DFT results

La2NiSn4 in Amm2, (1 1 0) face, 8.0 Å slab; hybrid DFT (HSE06); work function 3.5 eV
HoNiGe2 in Cmcm, (001) surface, 4.1 Å film; DFT (PBEsol); work function 4.2 eV
TiGaAl in I41/amd, (001) surface, 18.0 Å film; DFT (PBEsol); work function 4.2 eV
Hf8Si in I4/mmm, (1 0 0) face, 13.9 Å slab; DFT (PBEsol); work function 3.7 eV
RhCu8 in I4/mmm, (1 1 0) face, 10.7 Å slab; DFT (PBEsol); work function 4.7 eV
Zr2Pd2Au in Cmcm, (0 0 1) face, 7.3 Å slab; r2SCAN+D3(BJ)-ATM+SOC; work function 4.0 eV
1T'-WTe2 in P21/m, sheet, 2 layers; r2SCAN+rVV10; work function 4.7 eV; vs observed: WTe2 (Pmn21): work function 4.9 eV ((001) face, laser ARPES)
TiPSe in Immm, (0 0 1) face, 12.0 Å slab; DFT (PBEsol); work function 5.0 eV
LaScCu4 in P6/mmm, (10-10) surface, 3.7 Å film; rev-vdW-DF2; work function 4.5 eV
Hf2NbAg in P4/mmm, (110) surface, 7.1 Å film; HISS; work function 4.3 eV
ReOF2 in C2/m, isolated sheet, 1L; rVV10 (remark: doubtful); work function 7.2 eV
Sc2ZrNiAu2Al3 in Amm2, (010) surface, 6.2 Å film; r2SCAN+rVV10; work function 3.7 eV
Mo4Rh5Zn in P4/mmm, (110) surface, 5.8 Å film; hybrid DFT (HSE06); work function 4.5 eV
Hf4Zr3Ti in Pmn21, (110) surface, 10.6 Å film; hybrid DFT (HSE06); work function 3.5 eV
Ni2AuSn2 in P3m1, (11-20) face, 8.5 Å slab; hybrid DFT (HSE06); work function 4.6 eV
SrAuAs in P-6m2, (11-20) face, 11.0 Å slab; DFT (r2SCAN); work function 3.6 eV
MgLaZn2In in I-4m2, (1 0 0) face, 6.6 Å slab; DFT (r2SCAN); work function 3.7 eV
CoTi2Se4 in C2/m, (1 1 0) face, 10.0 Å slab; optB88-vdW; work function 4.9 eV
HfZr2S3Te3 in P1, isolated sheet, 3-layer-thick film; rVV10; work function 5.2 eV
CaTaN2 in R-3m, (10-10) face, 4.5 Å slab; DFT (PBEsol); work function 3.1 eV
HfTi2Te6, sheet; DFT (r2SCAN); work function 5.0 eV
LaRhSn3 in I4mm, (1 0 0) face, 9.5 Å slab; r2SCAN+D3(BJ)-ATM+SOC; work function 4.2 eV
FeCo4Ge, (100) surface slab, roughly 15 angstroms thick, using the ordered phase's crystallographic axes, outermost cobalt atoms replaced by platinum; DFT (r2SCAN); work function 5.0 eV
alpha-ZrSi in Pnma, (1 1 0) face, 5.0 Å slab; DFT (LDA); work function 4.4 eV